First-principles data

Formula; Symmetry; System; observed; Method; Calculated Eg (direct) [eV]
ordered Sn0.5Ge0.25Si0.25 (11-20) surface; R3m; H-terminated 6.4 Å slab; -; DFT-HSE06; 2.063
chalcopyrite AgInS2 (110) surface; I-42d; 6.3 Å thick film; bulk AgInS2 (chalcopyrite, I-42d): band gap 1.91 eV (300 K, direct, photoconductivity); HSE06@PBE; 2.463
In2GaSe2S; Cm; 2D slab, 1 monolayer; -; HSE06@PBE; 2.378
ZnGeN2; P3m1; -; ZnGeN2 (Pna21): band gap 3.3 eV (approximate value); DFT-HSE06; 0.287
hexagonal CdTe (11-20) surface; -; 11.5 Å thick film; CdTe (wurtzite, P63mc): band gap 1.53 eV (nanostructure, micro-photoluminescence); DFT-r2SCAN; 1.916
beta-GaSe; -; 2D slab, 3 ML; bulk GaSe (P63/mmc): smallest direct gap 1.97 eV (powder, diffuse reflectance); PBE+D3; 1.317
HgTe (110) surface; F-43m; 9.2 Å thick film; bulk HgTe (F-43m): band gap 0 eV (a semimetal, at an unstated temperature); DFT-HSE06; 1.339
ordered Sn0.5Ge0.5Se0.5Te0.5; Pmc21; 2D slab, 2 ML; -; DFT (LDA); 0.878
ordered Ge0.5Si0.5O2; P21/c; -; -; HSE06@PBE; 4.553
PbSnSTe (11-20) surface; R3m; 8.8 Å thick film; -; HSE06@PBE; 1.557
Na3As-type Rb3As; P63/mmc; (0001) surface, 21.8 Å film; -; DFT-r2SCAN; 0.431
GeSi2 (11-20) surface; P3m1; H-terminated 5.9 Å slab; -; HSEsol; 2.137
ordered GeS0.5Te0.5; R3m; -; -; HSE06@PBE; 0.559
InS; P-6m2; 2D slab, 4 ML; bulk InS (β, orthorhombic): smallest direct gap 2.58 eV; PBE0@PBE; 2.375
LaSi2NbO8; I-4m2; -; -; DFT-PBE; 2.383
B1 NaF (001) surface; -; 6.9 Å thick film; bulk NaF (NaCl structure, Fm-3m): band gap 12.0 eV (approximate value); SCAN; 6.496
wurtzite InN (10-10) surface; P63mc; 9.2 Å thick film; bulk InN (P63mc): band gap 0.7 eV (approximate); HSEsol; 1.012
ScCl3; R-3; 2D slab, 4 ML; -; PBE+D3(BJ); 3.814
AlInO3; P63/mmc; (10-10) surface, 11.4 Å film; -; DFT-PBE; 1.313
In2SbI; P63mc; 2D slab, 3 ML; -; DFT (LDA); 0.520
CuPt-type In0.5Ga0.5As (11-20) surface; -; 8.3 Å thick film; bulk In0.5Ga0.5As (alloy, F-43m): band gap 0.81 eV; DFT-PBE; 1.080
Pb5Se4Te; R-3m; (11-20) surface, 8.7 Å film; -; DFT (LDA); 0.976
SnSb2Te4; R-3m; 2D slab, 1 monolayer; -; DFT-HSE06; 0.961
SiO2; -; (0001) film, about 9 Å thick, with Se for the outermost O; -; HSE06@PBE; 3.564